{"formula": "monoclinic ordered Ga₀.₂₅Al₀.₇₅P₀.₂₅As₀.₇₅", "sg": "Cm, no. 8", "case": "(010) surface plane, film thickness 8.0 Å", "xc": "HSE06@PBE", "calculated electronic band gap [eV]": 1.86}
{"formula": "Na2SeO4", "sg": "Fddd", "xc": "DFT-PBE", "average volume per atom [Å3/atom]": 14.6, "experimental value": "volume = 13.94 Å³/atom (diffraction)"}
{"formula": "SnSiO4", "sg": "P-421m", "case": "(100) surface, 4.5 Å film", "xc": "PBE+D3", "valence band maximum below the vacuum level [eV]": 8.06}
{"formula": "monoclinic ordered Ge₀.₅Si₀.₅O₂", "sg": "Pc, no. 7", "case": "(010) surface plane, film thickness 21.4 Å", "xc": "WC", "valence band maximum below the vacuum level [eV]": 7.88}
{"formula": "tetragonal Mn₂NiAg", "sg": "P4/mmm, no. 123", "xc": "DFT-PBE", "electronic density of states near the Fermi level (within about 0.2 eV) [states/eV per atom]": 0.643, "mean Fermi velocity ⟨vF⟩ [10⁵ m/s]": 3.607, "spin polarization P close to the Fermi level [%]": -54.85, "maximum local spin moment [μ_B]": 3.632}
{"formula": "WMoO6", "sg": "Pmn21", "case": "sheet, 2 layers", "xc": "HSE06@PBE", "valence band maximum below the vacuum level [eV]": 9.95}
{"formula": "trigonal LuF₃", "sg": "P-3m1, no. 164", "case": "(10-10) surface plane, film thickness 6.6 Å", "xc": "PBE+D3(BJ)", "calculated electronic band gap [eV]": 6.81}
{"formula": "ordered HfSe₀.₅S₀.₅Te", "case": "isolated sheet", "xc": "DFT-HSE06", "remark": "doubtful: it includes the strain energy of another functional's geometry", "ΔE_mix vs. isostructural 2D HfSeTe and 2D HfSTe [meV atom⁻¹]": -2.793}
{"formula": "tetragonal scheelite BiVO₄", "xc": "DFT-PBEsol", "ΔEf [eV/atom]": -2.02}
{"formula": "HfSnS2Se2", "sg": "Pm", "case": "sheet, 1 layer", "xc": "HSEsol", "remark": "doubtful: the run may have ended in a false, metastable or unconverged electronic or spin state", "work function φ [eV]": 6.25}
{"formula": "monoclinic ordered Al₀.₂₅Ga₀.₇₅As", "sg": "Cm, no. 8", "case": "(010) surface plane, film thickness 7.9 Å", "xc": "DFT (LDA)", "calculated minimum direct energy gap [eV]": 1.603, "experimental value": "Al0.25Ga0.75As (alloy, F-43m): band gap = 1.81 eV (film, 300 K, direct, reflectivity)"}
{"formula": "L10 NiFe", "sg": "P4/mmm, no. 123", "case": "(101) surface plane, film thickness 12.4 Å", "xc": "DFT-PBE", "electronic density of states near the Fermi level (within about 0.2 eV) [states/eV per atom]": 0.817, "spin polarization P close to the Fermi level [%]": -59.00, "maximum local spin moment [μ_B]": 2.803}
{"formula": "perovskite BaZrS3", "sg": "Pnma", "case": "(001) surface, 10.4 Å film", "xc": "SevenNet-0 (machine-learned potential)", "surface energy [J/m²]": 0.43}
{"formula": "cubic CoCu₂", "sg": "Fm-3m, no. 225", "xc": "DFT-PBEsol", "average volume per atom [Å3/atom]": 13.2}
{"formula": "WMo3Te8", "sg": "P-6m2", "case": "neutral Te vacancy (site 2 of 4), 36-atom cell", "xc": "DFT-PBEsol", "total spin moment per cell [μ_B]": 2, "maximum local spin moment [μ_B]": 0.751}
{"formula": "Y2C", "case": "(11-20) film, about 7 Å thick", "xc": "DFT (LDA)", "work function φ [eV]": 2.94}
{"formula": "In2Te5", "sg": "I4/m", "xc": "DFT-PBEsol", "elastic constant C33 [GPa]": 53.82, "elastic constant C44 [GPa]": 12.08, "maximum phonon frequency at Γ (simulation cell) [cm-1]": 186.9, "Poisson's ratio from the Hill-averaged bulk and shear moduli": 0.193, "vL (polycrystal) [km s⁻¹]": 2.539, "speed of sound (shear waves, polycrystal) [km s⁻¹]": 1.567}
{"formula": "triclinic ordered Zn₀.₅Cd₀.₅SnAsP", "sg": "P1, no. 1", "xc": "DFT-r2SCAN", "bulk modulus [GPa]": 64}
{"formula": "hexagonal TaGe₂", "sg": "P6₂22, no. 180", "xc": "DFT-PBE", "electronic density of states near the Fermi level (within about 0.2 eV) [states/eV per atom]": 0.360}
{"formula": "monoclinic ordered WSe₁.₅Te₀.₅", "sg": "C2/m, no. 12", "case": "isolated sheet, 2-layer-thick film", "xc": "PBE+D3(BJ)", "cleavage energy [J/m²]": 0.63}
{"formula": "CuAu-ordered In₀.₅Al₀.₅As", "sg": "P-4m2, no. 115", "case": "neutral arsenic vacancy, in-plane strain: +2% biaxial, plane: (001), cell size: 32 atoms, μi = μi(pure element)", "xc": "DFT-PBE", "formation energy [eV]": 3.08}
{"formula": "cubic ZrPtGe", "sg": "F-43m, no. 216", "case": "(110) surface plane, film thickness 4.3 Å", "xc": "DFT-HSE06", "remark": "doubtful: the step to a band edge, which was taken from another method's bands, may not hold here", "E_vac − E_CBM [eV]": 3.62}
{"formula": "LaCu2Ge2", "sg": "I4/mmm", "xc": "DFT-r2SCAN", "calculated electronic band gap [eV]": 0.00}
{"formula": "tetragonal Pd₄Se", "sg": "P-42₁c, no. 114", "case": "(001) surface plane, film thickness 8.5 Å", "xc": "DFT-PBE", "remark": "doubtful: it includes the strain energy of another functional's geometry", "surface energy [J/m²]": 0.99}